tetragonal ordered Hf0.5Ti0.5O2 in P-4m2 | GW (G0W0@LDA) | calculated Eg (direct) 4.032 eV
trigonal Se in P3121 | PBEsol (remark: doubtful: it relaxed to a cell whose proportions differ from the given one's by over 8%) | calculated Eg (direct) 0.391 eV; vs observed: smallest direct gap = 1.95 eV (at an unstated temperature)
TiSiO4 in R-3m, at 8 GPa | r2SCANh | calculated Eg (direct) 4.675 eV
ilmenite-type MnSnO3 in R-3 | r2SCAN0 | calculated Eg (direct) 3.662 eV | max. atomic spin moment ms 4.615 μ_B
trigonal ordered CdS0.5Se0.5 in P3m1, ε_[11-20] = +1%, uniaxial | PBEsol | calculated Eg (direct) 0.606 eV
LiCa4GaAs4 in Cm, +2.4% uniaxial strain along [001] | rSCAN | calculated Eg (direct) 0.534 eV
rhombohedral V2O5 in R-3m | PBEsol (remark: doubtful: it relaxed to a cell whose proportions differ from the given one's by over 8%) | calculated Eg (direct) 1.894 eV; vs observed: V2O5 (Pmmn): smallest direct gap = 2.3 eV (powder, diffuse reflectance)
wurtzite InAs | PBE0 | calculated Eg (direct) 1.073 eV; vs observed: InAs (wurtzite, P63mc): band gap = 0.44 eV (nanostructure, 300 K, polarized photocurrent spectroscopy)
tetragonal Na2HgI4 in I-4, using the Ag2HgI4 cell parameters | PBEsol | calculated Eg (direct) 2.088 eV
monoclinic MgCd2ZnTe4 in Cm, +1.5% shear deformation between [100] and [010] | r²SCAN | calculated Eg (direct) 1.613 eV
InAlSb2 in P-4m2, +0.8% uniaxial strain along [001] | GW (G0W0@LDA) | calculated Eg (direct) 1.015 eV
orthorhombic CdInAlO4 in Imma, +4.5% (001) biaxial strain | HSE06@PBE | calculated Eg (direct) 2.574 eV
LaScO3 in P3m1, at 4.5 GPa | GW (G0W0@PBE) | calculated Eg (direct) 5.692 eV; vs observed: LaScO3 (Pnma) at ambient pressure: band gap = 6.0 eV (onset of optical conductivity)
trigonal Ga2InN3 in P-3m1, ε_[11-20] = -1%, uniaxial | LDA (remark: doubtful: the gap is so narrow that the bands may be crossed or inverted) | calculated Eg (direct) 0.953 eV
hexagonal Na2SrSnO4 in P-6m2, ε_[0001] = -0.8%, uniaxial | GLLB-SC | calculated Eg (direct) 2.416 eV
monoclinic GeSi2N4 in Cc, ε_[010] = +0.5%, uniaxial | PBE | calculated Eg (direct) 3.280 eV
BaSrZr2O6 in Cmmm | PBE | calculated Eg (direct) 3.400 eV
tetragonal LaYSc2O6 in P4/mmm | LDA | calculated Eg (direct) 2.524 eV
monoclinic ordered SnS0.75Se1.25 in Cm, -4.5% (010) biaxial strain | HSE06@PBE | calculated Eg (direct) 0.769 eV
rhombohedral Ga2CS in R3m | PBE+D3(BJ)+SOC | calculated Eg (direct) 1.166 eV
trigonal W2SSeTe2 in P3m1 | LDA | calculated Eg (direct) 1.217 eV
trigonal Na6S5O in P31m, -1% (0001) biaxial strain | PBEsol | calculated Eg (direct) 1.248 eV
tetragonal PbAl2ZrO6 in P4/mmm | HSE06@PBE | calculated Eg (direct) 4.078 eV
ZnPtF6 in R-3 | HSEsol | calculated Eg (direct) 4.056 eV
BaCaO2 in P4/mmm, on the lattice of BaSrO2 | HSE06@PBE | calculated Eg (direct) 4.111 eV
tetragonal KLi2BN2 in I4/mmm, +0.5% (110) biaxial strain | HSE06@PBE | calculated Eg (direct) 5.290 eV
AuHO2, sheet, -0.75% uniaxial strain along a shortest lattice vector | PBE0@PBE | calculated Eg (direct) 4.384 eV
KCdAs in P4/nmm, on the lattice of KMnAs | LDA (remark: doubtful: the gap is so narrow that the bands may be crossed or inverted) | calculated Eg (direct) 0.172 eV
orthorhombic InAlPAs in Pmm2, ε_[001] = +0.5%, uniaxial | HSE06@PBE | calculated Eg (direct) 1.798 eV
trigonal MgZn2S2Se in P3m1, pressure: 4 GPa | GW (G0W0@PBE) | calculated Eg (direct) 2.860 eV
cubic Cs2NaYCl6 in Fm-3m, pressure: 1.5 GPa | HSE06@PBE | calculated Eg (direct) 6.662 eV
trigonal RbLiSO in P3m1 | GW (G0W0@PBE) | calculated Eg (direct) 2.762 eV